First-principles data

ordered In0.125Ga0.25Al0.625N (P-42m, No. 111) (-1.5% biaxial strain in the (001) plane, other dimensions held) was studied in PET-OMat-S (machine-learned potential), where its strain energy per atom equals 6.660 meV per atom and its ⟨σ∥⟩ (tension positive) equals -6.343 GPa.
Within PBE, cubic perovskite BaO3Zr is found to have a bulk modulus B0 of 149 GPa.
Within SevenNet-0 (machine-learned potential), Zr3InN4 (Pm-3m) is found to have a G_VRH of 87.87 GPa, a modulus of elasticity (Hill average) of 235.5 GPa, an elastic modulus C11 of 437.1 GPa, an elastic modulus C12 of 149.4 GPa and an elastic modulus C44 of 62.45 GPa.
CSn (Pmma, No. 51) was studied in PBEsol, where its electronic DOS in a window of about ±0.2 eV centered on the Fermi energy equals 0.369 states/eV per atom.
Within PET-OMat-S+D3(BJ) (machine-learned potential), a freestanding sheet of I2Sn is found to have an average in-plane Young's modulus Y2D of 14.87 N/m.
B20 CoSi (+2.4% biaxial strain in the (111) plane, other dimensions held) was studied in GFN1-xTB (tight binding), where its min. optical phonon freq. at Γ (imag. as negative) equals 145.4 1/cm.
Within LDA, Cd2SnGeO6 (R3) is found to have a calculated smallest direct gap of 0.868 eV.
Within HSE06, HfSiO4 (F-43m) is found to have a calculated band gap of 6.4 eV. Experiment gives HfSiO4 (amorphous) a band gap of 6.0 eV.
Within PBE, chalcopyrite NaPN2 (I-42d) (-1.6% biaxial strain in the (001) plane) is found to have an atomic volume of 11 Å^3/atom. Experimentally, unstrained NaPN2 (I-42d) has a volume of 10.78 Å³/atom (diffraction).
N2OSi2 (Cmc2_1, No. 36) (-3% biaxial strain in the (010) plane) was studied in GW (G₀W₀@PBE), where its calculated band gap equals 7.6 eV.
Within GFN1-xTB (tight binding), a freestanding sheet of C (remark: without LO-TO splitting) is found to have an ω_max(Γ) of 1505 1/cm.
Within r2SCAN, ordered In0.75Ga0.25Te0.5Se0.5 (F222, No. 22) (at 3 GPa) is found to have a unit-cell edge length a of 6.909 Å, a b of 11.10 Å, a lattice constant c of 11.31 Å, a crystal density of 6.334 g/cm³, an avg. NN distance rNN of 2.843 Å and a shortest center-to-vertex distance in the Ga coordination polyhedron of 3.341 Å.
Li3SbTe4 (Pmm2, No. 25) was studied in r2SCAN, where its electronic DOS in a window of about ±0.4 eV centered on the Fermi energy equals 0.367 states/eV per atom.
Co (Fm-3m) (+0.5% biaxial strain in the (110) plane) was studied in MACE-MPA-0 (machine-learned potential), where its strain energy per atom equals 0.689 meV per atom and its ⟨σ∥⟩ (tension positive) equals 2.007 GPa.
Within PBEsol, SnZnO2 (R3m) is found to have a formation energy per atom of -1.2 eV/atom.
TaNb6N7 (P-6m2) was studied in PBE, where its unit-cell edge length a equals 2.959 Å, its lattice constant c equals 20.20 Å, its crystal density equals 9.072 g/cm³, its avg. NN distance rNN equals 2.234 Å, its shortest center-to-vertex distance in the Nb coordination polyhedron equals 2.234 Å and its largest Nb–ligand distance in the first coordination shell equals 2.243 Å.